Formula	Space group	System	expt.	Theory	Result
Tl4BaTe3	R-3m, rhombohedral	-	-	r²SCAN+rVV10	bulk modulus 25 GPa
Mn2CuZn	Fm-3m, cubic	-	-	r²SCAN	largest atom-resolved magnetic moment 3.85 Bohr magnetons; μ_0M_s 0.00 T; Fermi-level spin polarization magnitude 0.0 %; FM stabilisation energy against the most favourable competing order -23 meV per magnetic atom
BiSeI (bismuth selenoiodide)	P4/nmm, tetragonal	-	BiSeI (Pnma): smallest direct gap 1.39 eV (film, room-temperature photoluminescence peak)	HSE	calculated minimum direct band gap 0.60 eV
HgPtSe3	C2/m, monoclinic	-	-	r²SCAN+rVV10	first-step gravimetric O2 capacity 3.6 %
Ag2CuNbSe4	I222	-	-	r²SCAN	mass per unit volume 5.79 g/cc; decomposition energy (negative if stable) 29 meV/atom; crystal binding energy relative to isolated atoms 3.78 eV atom⁻¹
K4BaU3O12	Im-3m, cubic	-	-	r²SCAN	ΔHf -3.00 eV atom⁻¹
ScTiRu6B	F-43m, cubic	-	-	the learned potential PET-MAD, at its own relaxed structure and not DFT's	MLIP-relaxed volume 13.84 A^3/atom; MLFF formation energy at the MLFF-optimized geometry -0.280 eV atom⁻¹; energy above hull after MLIP-only relaxation 197 meV/atom
La2MoH6	Fm-3m, cubic	-	-	r²SCANh	calculated band gap 0.65 eV
CeNi4Hg	F-43m, cubic	-	-	GGA-PBE	ΔHf -0.34 eV atom⁻¹
CrZn	Pm-3m, cubic	-	-	GGA-PBE	net magnetic moment μ 0.00 μB/atom
Hg3Se2Br2	I213, cubic	-	-	r²SCAN+D4	net magnetic moment μ 0.00 μB/atom
Ni2OsIr3	P4/mmm, tetragonal	-	-	r²SCAN	average volume per atom 13.0 A^3/atom
Hf2Zr4BeGa3	Amm2, orthorhombic	-	-	r²SCAN	ΔHf -0.46 eV atom⁻¹
MnFe3Rh4	Im-3m, cubic	-	-	r²SCAN	mass per unit volume 9.68 g/cc; decomposition energy (negative if stable) -4 meV/atom; crystal binding energy relative to isolated atoms 5.18 eV atom⁻¹; electronic density of states at the Fermi level N(EF) 0.41 per eV per atom
TiTaN2	R-3m, rhombohedral	-	-	r²SCAN	ΔHf -1.49 eV atom⁻¹
Mg2RuPt	Fm-3m, cubic	-	-	r²SCAN	ΔHf -0.35 eV atom⁻¹
BaAu2	P6/mmm, hexagonal	-	volume 27.44 Å³/atom (diffraction)	r²SCAN	average volume per atom 28.4 A^3/atom
Ba2BiInO6	Fm-3m	-	-	r²SCAN	ΔHf -2.14 eV atom⁻¹
NaZnBi	P63mc, hexagonal	-	-	r²SCAN	net magnetic moment μ 0.00 μB/atom
YB4	P4/mbm	no spin	YB4 (P4/mbm): Young's modulus 350 GPa	r²SCAN	shear modulus G 149 GPa; Young's modulus (Y) 352 GPa
LaB3O6	C2/c	-	density 4.18 g/cm³ (monoclinic, single crystal)	r²SCAN	mass per unit volume 4.20 g/cc; crystal binding energy relative to isolated atoms 6.93 eV atom⁻¹
CrTiO4	Cmmm	-	-	r²SCAN	average volume per atom 10.0 A^3/atom
TaVO5	Cmcm, orthorhombic	-	-	r²SCAN	mass per unit volume 4.44 g/cc; decomposition energy (negative if stable) -42 meV/atom; crystal binding energy relative to isolated atoms 6.67 eV atom⁻¹
La2CrO6	C2/c, monoclinic	-	-	r²SCAN	net magnetic moment μ 0.00 μB/atom
Hf3Ti2Si3	P63/mcm	temperature: 1200	-	PET-MAD, by classical dynamics at 300 K	linear thermal expansion coefficient at 300 K from molecular dynamics with a universal interatomic potential 8.1 ×10⁻⁶ K⁻¹
SrAlPbH	P-3m1, trigonal	-	-	r²SCANh	average volume per atom 23.2 A^3/atom
Cs2NiFe(CN)6 (cesium nickel ferrocyanide)	Fm-3m, cubic	-	-	r²SCAN+rVV10	shear modulus G 20 GPa; Young's modulus (Y) 56 GPa
NaLiEu2F6	R-3, rhombohedral	-	-	r²SCAN+rVV10	calculated minimum direct band gap 1.17 eV
Rb2O (rubidium oxide)	Cmcm, orthorhombic	-	Rb2O (Fm-3m): volume 25.52 Å³/atom (diffraction)	r²SCAN	average volume per atom 24.8 A^3/atom
Ta2Cr3Fe	P63/mmc, hexagonal	-	-	r²SCAN	mass per unit volume 11.69 g/cc; decomposition energy (negative if stable) 72 meV/atom; crystal binding energy relative to isolated atoms 5.13 eV atom⁻¹; electronic density of states at the Fermi level N(EF) 0.79 per eV per atom
double perovskite tricalcium tungstate	-	compare: structure	volume 12.91 Å³/atom (diffraction), formation enthalpy -2930.5 kJ/mol (298 K)	RPBE	GGA-RPBE atomic volume 13.60 A^3/atom; E_form (GGA-RPBE) -2.638 eV atom⁻¹
TbPd3PtCd3	R-3m	-	-	r²SCAN	mass per unit volume 11.72 g/cc; decomposition energy (negative if stable) 80 meV/atom; electronic density of states at the Fermi level N(EF) 0.27 per eV per atom